compound, space group, case, theory, result, experiment
intermetallic MgZnGa, "I4mm, tetragonal", -, DFT (PBEsol), density of states within about 0.2 eV of the Fermi energy 0.369 states/eV per atom; elastic stiffness constant C11 51.21 GPa; elastic stiffness constant C12 65.22 GPa; elastic stiffness constant C13 53.22 GPa; elastic stiffness constant C33 64.28 GPa; elastic stiffness constant C44 15.18 GPa, -
C16H28CuN2O2, C2/c, -2.25% biaxial strain in the (100) plane, Hartree-Fock, calculated band gap Eg 10.68 eV, -
UAsTe, "P4/nmm, tetragonal", -, r2SCAN meta-GGA, net magnetic moment μ 0.85 μB per atom, UAsTe (I4/mmm): saturation moment per atom = 0.43 μB (magnetization)
Cu2InGaS4, I-42m, at 6 GPa, r2SCAN meta-GGA, hole effective mass (harmonic mean over directions) 0.395 mₑ, -
Pb3Si3N8, "P-6, hexagonal", "biaxial ε∥ = +1.6%, (0001) plane", HSE06 hybrid DFT, strain along the (0001) plane normal -0.381 %, -
B-V2O5, -, -, GW (G₀W₀@r2SCAN), calculated Eg (direct) 2.526 eV, "V2O5 (Pmmn): smallest direct gap = 2.3 eV (powder, diffuse reflectance)"
erbium cobalt carbide (ErCoC), "P4_2/mmc, tetragonal", under uniaxial strain of -1.6% in the [100] direction, DFT (PBEsol), net magnetic moment μ 1.05 μB per atom, -
intermetallic Sc3Pt2Ga, "Immm, orthorhombic", "biaxial ε∥ = -0.5%, (010) plane", r2SCAN meta-GGA, cell parameter a 3.535 Å; cell parameter along the b axis 4.349 Å; unit-cell parameter c 14.60 Å; crystallographic density Dx 8.799 g/cm3; ⟨dNN⟩ 2.712 Å; shortest center-to-vertex distance in the Ga coordination polyhedron 2.802 Å, -